Computed values

ordered Mg0.5Zn0.5S in Pna21, No. 33
functional: r2SCANh
V/N: 21.1 Å³ per atom

TlPdBr3 in Pbam, No. 55
functional: r2SCAN+rVV10
V/N: 27.4 Å³ per atom

NaLi2BN2 in I4/mmm, No. 139
functional: r2SCAN+rVV10
V/N: 10.3 Å³ per atom

double perovskite barium calcium tungsten oxide in Fm-3m, No. 225
functional: GGA-PBE
V/N: 15.2 Å³ per atom
lab value: Ba2CaWO6 (I4/m): volume = 14.76 Å³/atom (diffraction)

GdScSb in P4/nmm, No. 129
functional: r²SCAN
V/N: 26.2 Å³ per atom

Cs2MgMn4Sb4 in Amm2
functional: r²SCAN
V/N: 31.2 Å³ per atom

YAu8In in Pm, No. 6
functional: GGA-PBE
V/N: 19.2 Å³ per atom

V3Fe2B14 in R-3m
functional: r²SCAN
V/N: 7.5 Å³ per atom

NaCr3O8 in C2/m, No. 12
functional: r2SCAN+U
V/N: 13.1 Å³ per atom

HfPdGa in P-62c, No. 190
functional: GGA-PBE
V/N: 17.4 Å³ per atom
lab value: volume = 16.99 Å³/atom (293 K, diffraction)

Cr2S3 (chromic sulfide) in Fddd, No. 70
functional: r²SCAN
V/N: 17.7 Å³ per atom

Pa2O5 (diprotactinium pentoxide) in Ima2, No. 46
functional: r2SCAN+rVV10
V/N: 12.2 Å³ per atom

wurtzite-stannite CZSiS
functional: GGA-PBE
V/N: 18.4 Å³ per atom
lab value: volume = 18.26 Å³/atom (296 K, diffraction)

full-Heusler Rh2MnSb in Fm-3m, No. 225
functional: r²SCAN
V/N: 15.5 Å³ per atom

LiFe(PO4)F in P-1, No. 2
functional: r²SCAN
V/N: 10.8 Å³ per atom

BaCr2O4 in P21/m, No. 11
functional: r²SCAN
V/N: 13.4 Å³ per atom
lab value: BaCr2O4 (Pmmn): volume = 13.37 Å³/atom (diffraction)

Gd3InC in Pm-3m, No. 221
functional: r²SCAN
V/N: 24.7 Å³ per atom

SmAg2Sn2 in I4/mmm
functional: r²SCAN
V/N: 23.8 Å³ per atom

Zr3Os5Be in P-62m, No. 189
functional: r²SCAN
V/N: 16.0 Å³ per atom

LaAuTe in F-43m, No. 216
functional: GGA-PBE
V/N: 34.1 Å³ per atom

K2SiO3 (potassium metasilicate) in Cmcm, No. 63
functional: HSE
V/N: 16.8 Å³ per atom
lab value: K2SiO3 (P21/c): volume = 16.80 Å³/atom (diffraction)

CdZnTe2 in R3m
functional: r2SCAN+D3
V/N: 31.3 Å³ per atom

LaOs2B2C in I4/mmm, No. 139, spin-unpolarized
functional: r²SCAN
V/N: 13.2 Å³ per atom

KHfH5 in P4/n, No. 85
functional: GGA-PBE
V/N: 10.8 Å³ per atom

CsPtTl in Pnma, No. 62
functional: GGA-PBE
V/N: 31.2 Å³ per atom

Bi2S3 (bismuth sulphide) in Pnma, No. 62
functional: GGA-PBEsol
V/N: 23.2 Å³ per atom
lab value: volume = 25.36 Å³/atom (diffraction)

KLa2I5 in I4/mcm, No. 140
functional: r2SCAN+rVV10
V/N: 37.2 Å³ per atom

AgMn(CO3)2 in P-1, No. 2
functional: r2SCAN+U
V/N: 10.9 Å³ per atom

SrSnS2 in P41212, No. 92
functional: r2SCAN+rVV10
V/N: 26.2 Å³ per atom

CeLuPaO6 in Imm2, No. 44
functional: r2SCAN+U
V/N: 12.8 Å³ per atom

KIF6 in Cmcm
functional: GGA-PBE
V/N: 30.0 Å³ per atom

RbCuCdS2 in I-4m2
functional: r²SCAN
V/N: 23.4 Å³ per atom